PbSrCuO3 (space group #44) by r²SCAN (remark: doubtful: it includes the strain energy of another functional's geometry) → E_f -1.7 eV/atom
B4SbP3 (space group P-43m), +1% biaxial strain in the (110) plane by GGA-PBE → crystal density 3.976 g/cc, mean NN distance 2.036 Å, minimum first-shell coordination distance d_min of B 2.013 Å, maximum first-shell B–neighbour separation r_max 2.197 Å, lattice strain Δd/d0 of the (110) planes -0.270 %
lanthanum orthoniobate (LaNbO4) (space group #65), fixed YNbO4 cell by GGA-PBE → theoretical bandgap 1.9 eV; vs measured: unstrained LaNbO4 (monoclinic fergusonite, C2/c): band gap 4.35 eV (powder, UV-vis diffuse reflectance)
TaNb3As2P2 (space group #25), uniaxial strain ∥ [001]: +1.2% by GGA-PBEsol → theoretical bandgap 0.0 eV
CuZnSTe (space group #160) by GGA-PBEsol → electronic DOS in a window of about ±0.2 eV centered on the Fermi energy 0.382 states/eV per atom, average Fermi velocity 4.871 10⁵ m/s
Ta3NbWMo3 (space group #35), ε_biax = -0.5% in the (001) plane by r2SCAN+rVV10 → electronic DOS in a window of about ±0.2 eV centered on the Fermi energy 0.690 states/eV per atom
YPb2TaO6 (space group #25) by r²SCAN → crystal density 8.287 g/cc, mean NN distance 2.061 Å, unit-cell parameter a 4.010 Å, cell parameter along the b axis 8.063 Å, length of lattice vector c 4.835 Å, mean Y-site bond distance (CN = 6) 2.273 Å
Al3PAs2 (space group #119) by GGA-PBE → atomic volume 23 Å³ per atom